Within rev-vdW-DF2, a sheet of Ge2BiSb3Te8 [Pm] (1 layer) is found to have a calculated E_gap of 0.34 eV. Within DFT-PBE, a (100) slab of hafnium germanate (HfGeO₄) [Cmmm] (9.8 Å thick) is found to have a surface energy of 0.93 J m-2. Within DFT (LDA), the (010) surface of CdZnSe2 [Pmc21] (14.4 Å film) is found to have a calculated E_gap of 1.20 eV. Experiment gives bulk CdZnSe2 (alloy, F-43m) a band gap of 2.1 eV (experimental value quoted from Adachi's 2009 compilation). Within DFT-r2SCAN, Cu substituting for Mg (site 2 of 3) in Mg5ZnO6 [C2/m] (20% Cu) is found to have a unit-cell edge length a of 15.36 Å, a b lattice parameter of 3.005 Å, a c-axis lattice parameter of 5.127 Å, an average bond length at the dopant site (6 nearest neighbors) of 2.133 Å and a change in average atomic volume of 0.633 %. Within HSE06@PBE, the (001) ordered Ge₀.₅Si₀.₅O₂ surface [P2₁] (21.1 Å thick) is found to have a calculated minimum vertical band gap of 4.828 eV. NiCuAl [P3m1] was studied in RPBE, where its density of states within about 0.4 eV of the Fermi energy equals 0.576 states/eV per atom. A neutral Te vacancy (V_Te) (site 5 of 5) in ordered Mg₀.₃₇₅Zn₀.₆₂₅Te [Pmm2] (32-site supercell) was studied in DFT-PBEsol, where its average nearest-neighbor outward relaxation at the defect site equals -0.181 Å and its maximum host-atom displacement equals 0.842 Å. Within PET-OMat-S (machine-learned potential), a neutral Mg-on-Si antisite in Mg2SiO4 [Fd-3m] (56-atom cell, from the pure elements) is found to have a formation enthalpy of 5.94 eV. The (010) surface of monoclinic ZrO2 [P21/c] (7.8 Å film) was studied in DFT-PBE (remark: doubtful: it includes the strain energy of another functional's geometry), where its surface energy equals 2.22 J m-2. As measured, ZrO2 (monoclinic, P21/c) has a mean surface energy of 2.9 J/m² (surface enthalpy, hydrated surface, averaged over facets, calorimetry on nanoparticles). Within DFT-PBEsol, a neutral O vacancy (V_O) (site 2 of 6) in ordered Hf₀.₂₅Zr₀.₇₅O₂ [Pmm2] (relative to the pure elements, supercell of 24 atoms) is found to have a formation enthalpy of 6.10 eV. ZrNb [P2₁/m] was studied in DFT-PBEsol, where its unit-cell edge length a equals 3.019 Å, its b lattice parameter equals 4.596 Å, its c-axis lattice parameter equals 5.765 Å, its mass per unit volume equals 7.800 g/cc, its nearest-neighbor distance averaged over all atoms equals 2.821 Å and its angle β between the conventional lattice vectors a and c equals 101.4 degrees. A neutral Ti-on-Hf antisite defect (Ti_Hf) in ordered SrHf₀.₅Ti₀.₅O₃ [I4/m] (40-site supercell) was studied in DFT-PBE, where its average nearest-neighbor outward relaxation at the defect site equals -0.070 Å and its maximum host-atom displacement equals 0.137 Å. Within DFT (LDA), a sheet of PTaC2 [P3m1] (1 layer) is found to have a density of states within about 0.2 eV of the Fermi energy of 0.268 states/eV per atom. the (11-20) AlBN₂ surface [P3m1] (7.1 Å thick) was studied in PBEsol+D3(BJ), where its conduction band minimum below the vacuum level equals 2.47 eV. the (11-20) ordered Mg₀.₅Hg₀.₅Se₀.₅Te₀.₅ surface [R3m] (6.7 Å thick) was studied in DFT-r2SCAN, where its conduction band minimum below the vacuum level equals 3.79 eV. the (100) beta-NaFeO2-type zinc germanium nitride surface (13.6 Å thick) was studied in PBE0@PBE, where its ionization potential equals 6.83 eV.